DFT results

gamma-Si3N4 (space group Fd-3m), at 3 GPa
functional: PBEsol
mean atomic volume: 8.2 Å3/atom
observed: Si3N4 (P63/m) at ambient pressure: volume 10.42 Å³/atom (diffraction)

hexagonal close-packed Ag, biaxial ε∥ = +1.2%, (10-10) plane
functional: EAM (force field)
mean atomic volume: 17.3 Å3/atom
observed: unstrained Ag (P63/mmc): volume 17.81 Å³/atom (diffraction)

Mo12Pt2AgAl (space group P2/m), biaxial ε∥ = -2%, (010) plane
functional: MACE-MPA-0 (machine-learned potential)
mean atomic volume: 15.4 Å3/atom

In4P2AsSb (space group R3m), +0.8% biaxial strain in the (0001) plane
functional: PET-MAD-S 1.6 (machine-learned potential)
mean atomic volume: 28.8 Å3/atom

HfTiSe4 (space group Cmmm), +1.5% uniaxial strain along [100]
functional: LDA
mean atomic volume: 23.5 Å3/atom

Ni2Ge (space group P63/mmc), under 10 GPa
functional: r²SCAN
mean atomic volume: 11.0 Å3/atom

SrPd2As2 (space group I4/mmm), under 4 GPa
functional: r²SCAN
mean atomic volume: 19.1 Å3/atom

Ge4SSeTe2 (space group Pm), biaxial ε∥ = -1.6%, (001) plane
functional: rev-vdW-DF2
mean atomic volume: 24.5 Å3/atom